First-principles data

* Al5 Li3 Mn8 (Pm-3m, #221): r²SCAN heat of formation -0.13 eV per atom
* C1 Mo3 Ta3 (P2_1/m, #11), spin polarisation off: r²SCAN heat of formation -0.26 eV per atom
* As6 Ge4 Sn1 Te1 Zn4 (F-43m, #216): r²SCAN heat of formation -0.20 eV per atom
* Ag2 Al1 In1 O4 (P312, #149): r²SCAN heat of formation -1.67 eV per atom
* Bi1 Ga1 Hg4 S4 (F-43m, #216): r2SCAN+rVV10 heat of formation -0.07 eV per atom
* Al1 Co1 Fe7 Sn1 (R3m, #160): r²SCAN heat of formation -0.05 eV per atom
* Be7 Cu20 O40 Zn3 (I-4m2, #119): r²SCAN heat of formation -1.10 eV per atom
* F7 Ga1 Pd1 (C222_1, #20): r2SCAN+rVV10 heat of formation -2.05 eV per atom
* Bi2 Mg1 Pd1 (P3m1, #156): r2SCAN+rVV10 heat of formation -0.32 eV per atom
* LiCl (F-43m): r2SCAN+rVV10 heat of formation -2.10 eV per atom; vs measured: LiCl (Fm-3m): formation enthalpy = -408.6 kJ/mol (298 K)
* BiGeS4 (P-1): r²SCAN heat of formation -0.32 eV per atom
* AuAl (P212121): r²SCAN heat of formation -0.38 eV per atom; vs measured: AuAl (phase not stated): formation enthalpy = -0.401 eV/atom (298 K)
* Ca1 Hg1 Te2 (P-42_1m, #113): r2SCAN+rVV10 heat of formation -0.95 eV per atom
* Na4 O5 W1 (C2/m, #12): r²SCAN heat of formation -2.17 eV per atom
* Bi4 Cu2 Sn2 Sr1 (Cmmm, #65): r²SCAN heat of formation -0.07 eV per atom
* Tb2MgS4 (Fd-3m): r²SCAN heat of formation -2.18 eV per atom
* Cs1 Fe1 O4 (I4_1/a, #88): r2SCAN+U heat of formation -0.99 eV per atom
* Ni2Pd3 (R-3m): GGA-PBEsol heat of formation 0.06 eV per atom
* CaC2 (C2/m): r²SCAN heat of formation -0.14 eV per atom; vs measured: CaC2 (tetragonal, I4/mmm): formation enthalpy = -14.1 kcal/mol
* Co1 Mg1 Mo1 (P4mm, #99): r²SCAN heat of formation 0.08 eV per atom
* Cs8 F1 N9 O5 Se1 (P1, #1): r2SCAN+rVV10 heat of formation -0.97 eV per atom
* rocksalt ScP: r2SCAN+rVV10 heat of formation -1.71 eV per atom; vs measured: formation enthalpy = -343 kJ/mol (298 K, Knudsen effusion at 1767-2209 K)
* Na2 Pb1 Tc1 (P-6m2, #187): r²SCAN heat of formation -0.12 eV per atom
* Co1 In2 Y1 (Pmma, #51): r²SCAN heat of formation -0.36 eV per atom
* Co2 Sc2 Se5 (I4/mmm, #139): r2SCAN+rVV10 heat of formation -0.90 eV per atom
* Ge1 S4 Si1 (I-4, #82): r²SCAN heat of formation -0.57 eV per atom
* Ga2Ge3Bi5 (R-3m): r2SCAN+rVV10 heat of formation 0.09 eV per atom
* Ba4 Ce1 Ir2 O12 (R-3m, #166): r²SCAN heat of formation -2.33 eV per atom
* F1 O2 V1 (P1, #1): r²SCAN heat of formation -2.64 eV per atom
* B4 Ni3 Pt1 Ta4 (Pm, #6): r²SCAN heat of formation -0.65 eV per atom
* Co1 O2 (Ia-3, #206): r2SCAN+U heat of formation -0.64 eV per atom
* Ge3 La2 Mg3 (Im-3m, #229), spin polarisation off: r²SCAN heat of formation -0.37 eV per atom